Computed values

compound & space group & method & remark & net moment [μB/atom] & expt. \\
\hline
sulvanite copper niobium selenide & P$\bar{4}$3m & DFT-r2SCAN & - & 0.00 & - \\
CsAs5S8 & Cm & r2SCAN+rVV10 & - & 0.00 & - \\
CrO$_7$SbY$_2$ & Imma & r2SCAN+U & the magnetic order is undecided & 0.27 & CrO7SbY2 (pyrochlore, Cr/Sb disordered, Fd-3m): saturation moment per atom 0.2355 μB (powder, in a saturating field, SQUID magnetometry) \\
Ga$_3$GeY$_4$ & Pmm2 & DFT-r2SCAN & the magnetic order is undecided & 0.16 & - \\
CaCrNiO$_9$P$_2$ & Pnma & r2SCAN+U & - & 0.00 & - \\
Hg3CdTe4 & P-43m & r2SCAN+rVV10 & - & 0.00 & - \\
GaGeHSr & P3m1 & r2SCAN+rVV10 & - & 0.00 & - \\
Ba$_3$Sn$_2$ & P4/mbm & DFT-r2SCAN & the magnetic order is undecided & 0.09 & - \\